{"compound": "10H-silicon carbide", "space_group": "P3m1", "system": "external pressure of 16 GPa", "expt.": "SiC (P3m1) at ambient pressure: volume = 10.34 Å³/atom (diffraction)", "method": "r2SCAN+D4", "volume [Å³ per atom]": 9.6}